First-principles data

AsNa3OS3 (No. 160); r²SCAN; E_f -1.15 eV/atom
BPd3Sc (No. 221); r2SCAN+rVV10; E_f -0.53 eV/atom
Ba2CdTeO6 (Fm-3m); r2SCAN+rVV10; E_f -2.25 eV/atom
Ni4SmSn (No. 65); r²SCAN; E_f -0.35 eV/atom
ε1-Cu3Ge (Pmmn); r²SCAN; E_f 0.01 eV/atom
AuCa (No. 11); GGA-PBE; E_f -0.82 eV/atom
Cd2Ti3 (No. 164); r²SCAN; E_f 0.02 eV/atom
Ag2Cl6Hf (No. 162); r2SCAN+rVV10; E_f -1.51 eV/atom
Al2Li2O10Si3 (No. 2); r²SCAN; E_f -3.02 eV/atom
AcRbTe2 (No. 166); r2SCAN+rVV10; E_f -1.76 eV/atom
K2O15Tl10U3 (No. 12); r²SCAN; E_f -1.93 eV/atom
LaPtH (P-6m2); r2SCAN+rVV10; E_f -0.72 eV/atom
BaGeTeO6 (P312); r2SCAN+rVV10; E_f -2.02 eV/atom
HfTeS (Pnma); r²SCAN; E_f -1.40 eV/atom
AsHgTe2Zr2 (No. 164); r²SCAN; E_f -0.97 eV/atom
Ruddlesden–Popper K2O7SrTa2; r²SCAN; E_f -3.01 eV/atom
Ba2AlTaO6 (barium aluminum tantalate) (No. 225); r²SCAN; E_f -3.31 eV/atom
RhPb2 (I4/mcm); r2SCAN+rVV10; E_f -0.12 eV/atom
PtReRh2 (No. 123); r²SCAN; E_f -0.16 eV/atom
IrSbTh (No. 216); r2SCAN+D4; E_f -1.04 eV/atom
CuPt-ordered Ga2AsP (R3m); optB86b-vdW; E_f -0.36 eV/atom
rhombohedral perovskite praseodymium aluminate; r²SCAN; E_f -3.58 eV/atom
Cs2CdCl4 (cesium tetrachlorocadmate) (No. 139); LDA; E_f -1.84 eV/atom [expt.: formation enthalpy = -1326 kJ/mol (powder, 298.1 K, solution calorimetry)]
AgSe2Y (No. 62); r2SCAN+rVV10; E_f -1.42 eV/atom